Bulk modulus, by material and method

chromite (FeCr2O4): calculated: BEEF-vdW 160 GPa; PBE0 197 GPa; vdW-DF-cx 191 GPa; GGA-PBE 178 GPa; r²SCAN 195 GPa; r²SCAN+rVV10 200 GPa; DFT-LDA 213 GPa; GGA-PBEsol 196 GPa | expt.: 203.7 GPa (298 K, adiabatic); 203.3 GPa (chromite, spinel, single crystal, 298 K, adiabatic); 184.8 GPa (normal spinel, literature compression study); 197 GPa (chromite)
MgTi2O5 (Cmcm): calculated: r²SCAN 102 GPa | expt.: 167 GPa (single crystal, high-pressure single-crystal X-ray diffraction to 8 GPa)
orthorhombic CrB: calculated: PET-OMAD-S (machine-learned potential) 276.1 GPa; GGA-PBE 301 GPa; GGA-PBEsol 321.2 GPa; r²SCAN 284 GPa | expt.: 269 GPa (powder, X-ray diffraction under hydrostatic compression)
ilmenite TiSnO3: calculated: GGA-PBEsol 37.54 GPa; r²SCAN+rVV10 44 GPa; r²SCAN 32 GPa; r²SCAN+U+rVV10 44 GPa; HSE06+D3 53 GPa | expt.: 23 GPa (synchrotron powder diffraction in a diamond anvil cell to 19 GPa)
hexagonal FeGe (P6/mmm): calculated: GGA-PBEsol 169.6 GPa; PET-OMat-S (machine-learned potential) 136.7 GPa; r²SCAN 116 GPa; HSE 88.86 GPa | expt.: 135 GPa (hexagonal kagome parent cell, single crystal, high-pressure single-crystal XRD)
monoclinic Ga2S3: calculated: r²SCAN 38 GPa; HSE 34 GPa; PBE+D3(BJ) 40.87 GPa; GGA-PBEsol 35.8 GPa; GGA-PBE 30.37 GPa; PET-OMAD-S (machine-learned potential) 32.48 GPa; r²SCAN+rVV10 42 GPa | expt.: 47 GPa (powder, high-pressure X-ray diffraction); 49 GPa (powder, high-pressure X-ray diffraction data of Lai et al.)
SrFCl (P4/nmm): calculated: DFT-LDA 64.4 GPa; revPBE+D3(BJ) 47.16 GPa; SevenNet-l3i5 (machine-learned potential) 47.69 GPa | expt.: 53.7 GPa; 61 GPa
baddeleyite-type HfO2: calculated: GGA-PBE 204.2 GPa; r²SCAN+rVV10 193 GPa; SevenNet-0 (machine-learned potential) 168.4 GPa; MACE-MPA-0+D3(BJ) (machine-learned potential) 194.1 GPa; PET-OMAD-S (machine-learned potential) 192.9 GPa; GGA-PBEsol 202.7 GPa; DFT-LDA 202 GPa; r²SCAN 207 GPa | expt.: 195 GPa (X-ray diffraction under pressure)
NbP (I41md): calculated: PBE+D3(BJ)-ATM 200.4 GPa; GGA-PBE 188.3 GPa; RPBE 180 GPa; AM05 205.3 GPa; GGA-PBEsol 203 GPa; r²SCAN 195 GPa; DFT-LDA 209.9 GPa; WC 201.8 GPa | expt.: 207 GPa (synchrotron XRD in a diamond anvil cell)
scheelite LiGdF4: calculated: optB88-vdW 81 GPa; DFT-LDA 93 GPa; r²SCAN 83.7 GPa; PET-OMat, Reuss's bound at 300 K, on a structure that the potential relaxed and DFT didn't 69.4 GPa; GGA-PBE 74.4 GPa; revPBE 66.8 GPa; PBE0 80.7 GPa; AM05 76.1 GPa | expt.: 76 GPa (Birch-Murnaghan fit)
ThTe (Pm-3m): calculated: r²SCAN 87 GPa; r²SCAN+rVV10 91 GPa; the RPA on the bulk modulus (on r²SCAN's orbitals) 97 GPa | expt.: 102 GPa (high-pressure X-ray diffraction)
alpha-PbO2-type GeO2 (Pbcn): calculated: AFQMC on the volume (with the RPA's size correction and r²SCAN's curve) 251 GPa; PET-OMAD-S (machine-learned potential) 235.5 GPa; HSE 267.1 GPa; the RPA on the bulk modulus (on r²SCAN's orbitals) 275 GPa; r²SCAN 263 GPa; GGA-PBEsol 240 GPa; GGA-PBE 204.5 GPa; HISS 296.6 GPa | expt.: 256 GPa (powder, diamond-anvil X-ray diffraction)